DFT results

Within GGA-PBEsol, AgCd2InSe4 in I-4 is found to have a calculated band gap of 0.09 eV. wurtzite MgS in P63mc was studied in GGA-PBE, where its magnetic moment equals 0.00 μB per atom. arsenous iodide (AsI3) in C2/c was studied in r2SCAN+D4, where its volume equals 39.9 Å³ per atom. Experiment gives AsI3 (R-3) a volume of 40.19 Å³/atom (diffraction). beryllium arsenide (Be3As2) in P4_2/nmc was studied in diffusion Monte Carlo on cohesion (with LDA's fixed nodes), where its cohesive energy by diffusion Monte Carlo equals 3.31 eV per atom. Within r²SCAN, Hg2SnS4 in I-4 is found to have a volume of 25.9 Å³ per atom. Within r2SCAN+rVV10, aluminium metaborate (AlB3O6) in P-1 is found to have a volume of 9.1 Å³ per atom. Within r2SCAN+D4, NOCl3 in P2_1/m is found to have a volume of 25.5 Å³ per atom. Within r2SCAN+rVV10, KNi2P2 in C2/m is found to have a magnetic moment of 0.00 μB per atom. Within r2SCAN+U+rVV10, MnNbI6 in Pnnm is found to have a volume of 36.7 Å³ per atom. Na4SrSI4 in Pmmn was studied in HSE, where its calculated least direct gap equals 4.30 eV. MnRh2Se4 in Fd-3m (transition: Néel) was studied in r2SCAN+rVV10 fit to orders, mean field, where its mean-field Néel temperature by the fit to orders equals 326 K. LiCuO2 in C2/m (no spin) was studied in r²SCAN, where its volume equals 9.3 Å³ per atom.